Calculated properties

We ran G0W0 from r2SCAN on Tl2TeI2Cl4 [#87] and found that its lowest direct QP gap from one-shot GW starting from r2SCAN is 3.49 eV and its energy of the minimum direct gap above Eg in r²SCAN-based G₀W₀ is 0.38 eV. When LiAlC2N4 [#12] (start: r²SCAN) is calculated with G0W0 from r2SCAN, the lowest direct QP gap from one-shot GW starting from r2SCAN is 6.50 eV and the energy of the minimum direct gap above Eg in r²SCAN-based G₀W₀ is 0.37 eV. When Na(HF)2F·H2O [Cc] (start: r²SCAN) is calculated with G0W0 from r2SCAN, the lowest direct QP gap from one-shot GW starting from r2SCAN is 11.21 eV and the energy of the minimum direct gap above Eg in r²SCAN-based G₀W₀ is 0.00 eV. We ran G0W0 from r2SCAN on NbTeSeBr2 [C2/m] (start: r²SCAN) and found that its lowest direct QP gap from one-shot GW starting from r2SCAN is 1.62 eV and its energy of the minimum direct gap above Eg in r²SCAN-based G₀W₀ is 0.26 eV. We ran G0W0 from r2SCAN on NbLuSr2O6 [#87] and found that its lowest direct QP gap from one-shot GW starting from r2SCAN is 5.23 eV and its energy of the minimum direct gap above Eg in r²SCAN-based G₀W₀ is 0.00 eV. When K3AuN6 [#164] (start: r²SCAN) is calculated with G0W0 from r2SCAN, the lowest direct QP gap from one-shot GW starting from r2SCAN is 4.65 eV and the energy of the minimum direct gap above Eg in r²SCAN-based G₀W₀ is 0.12 eV. We ran G0W0 from r2SCAN on K2S2O7 [#15] and found that its lowest direct QP gap from one-shot GW starting from r2SCAN is 9.58 eV and its energy of the minimum direct gap above Eg in r²SCAN-based G₀W₀ is 0.05 eV. When TaHf2LuO8 [#3] is calculated with G0W0 from r2SCAN, the lowest direct QP gap from one-shot GW starting from r2SCAN is 6.07 eV and the energy of the minimum direct gap above Eg in r²SCAN-based G₀W₀ is 0.01 eV. We ran G0W0 from r2SCAN on Ga2BaSiSe6 [#1] and found that its lowest direct QP gap from one-shot GW starting from r2SCAN is 3.75 eV and its energy of the minimum direct gap above Eg in r²SCAN-based G₀W₀ is 0.18 eV. As measured, Ga2BaSiSe6 (trigonal, R3) has a band gap of 2.88 eV. We ran G0W0 from r2SCAN on α-eucryptite (LiAlSiO4) [R3] (start: r²SCAN) and found that its lowest direct QP gap from one-shot GW starting from r2SCAN is 8.90 eV and its energy of the minimum direct gap above Eg in r²SCAN-based G₀W₀ is 0.11 eV. When RbLuMg3Se5 [R3m] is calculated with G0W0 from r2SCAN, the lowest direct QP gap from one-shot GW starting from r2SCAN is 4.03 eV and the energy of the minimum direct gap above Eg in r²SCAN-based G₀W₀ is 0.28 eV. When BiCaRb [#129] (start: r²SCAN) is calculated with G0W0 from r2SCAN, the lowest direct QP gap from one-shot GW starting from r2SCAN is 2.05 eV and the energy of the minimum direct gap above Eg in r²SCAN-based G₀W₀ is 0.11 eV. When SiO2N [Imma] is calculated with G0W0 from r2SCAN, the lowest direct QP gap from one-shot GW starting from r2SCAN is 10.54 eV and the energy of the minimum direct gap above Eg in r²SCAN-based G₀W₀ is 0.15 eV. We ran G0W0 from r2SCAN on Si2O13S3 [#167] (start: r²SCAN) and found that its lowest direct QP gap from one-shot GW starting from r2SCAN is 10.16 eV and its energy of the minimum direct gap above Eg in r²SCAN-based G₀W₀ is 0.00 eV. We ran G0W0 from r2SCAN on YNaSiSe4 [#4] (start: r²SCAN) and found that its lowest direct QP gap from one-shot GW starting from r2SCAN is 3.78 eV and its energy of the minimum direct gap above Eg in r²SCAN-based G₀W₀ is 0.02 eV. We ran G0W0 from r2SCAN on LiBO2 [#29] and found that its lowest direct QP gap from one-shot GW starting from r2SCAN is 11.89 eV and its energy of the minimum direct gap above Eg in r²SCAN-based G₀W₀ is 0.26 eV. In the lab, LiBO2 (P21/c) shows an optical gap of 7.56 eV (vacuum-UV transmission cutoff). We ran G0W0 from r2SCAN on Hg4BrCl [#160] (start: r²SCAN) and found that its lowest direct QP gap from one-shot GW starting from r2SCAN is 1.93 eV and its energy of the minimum direct gap above Eg in r²SCAN-based G₀W₀ is 0.09 eV. When NaB2F7 [#148] (start: r²SCAN) is calculated with G0W0 from r2SCAN, the lowest direct QP gap from one-shot GW starting from r2SCAN is 14.29 eV and the energy of the minimum direct gap above Eg in r²SCAN-based G₀W₀ is 0.07 eV. When NbSmBa2O6 [#225] is calculated with G0W0 from r2SCAN (remark: 4f levels left out), the lowest direct QP gap from one-shot GW starting from r2SCAN is 4.92 eV and the energy of the minimum direct gap above Eg in r²SCAN-based G₀W₀ is 0.00 eV. When Bi4Te3Se3 [#160] (start: r²SCAN) is calculated with G0W0 from r2SCAN, the lowest direct QP gap from one-shot GW starting from r2SCAN is 0.67 eV and the energy of the minimum direct gap above Eg in r²SCAN-based G₀W₀ is 0.00 eV. When CaSiF6 [R-3] is calculated with G0W0 from r2SCAN, the lowest direct QP gap from one-shot GW starting from r2SCAN is 13.14 eV and the energy of the minimum direct gap above Eg in r²SCAN-based G₀W₀ is 0.03 eV. We ran G0W0 from r2SCAN on LaPS [#62] (start: r²SCAN) and found that its lowest direct QP gap from one-shot GW starting from r2SCAN is 1.37 eV and its energy of the minimum direct gap above Eg in r²SCAN-based G₀W₀ is 0.47 eV. We ran G0W0 from r2SCAN on CaB2S4 [#82] (start: r²SCAN) and found that its lowest direct QP gap from one-shot GW starting from r2SCAN is 5.26 eV and its energy of the minimum direct gap above Eg in r²SCAN-based G₀W₀ is 0.17 eV. When HgAuAgP2 [#63] (start: r²SCAN) is calculated with G0W0 from r2SCAN, the lowest direct QP gap from one-shot GW starting from r2SCAN is 0.37 eV and the energy of the minimum direct gap above Eg in r²SCAN-based G₀W₀ is 0.00 eV.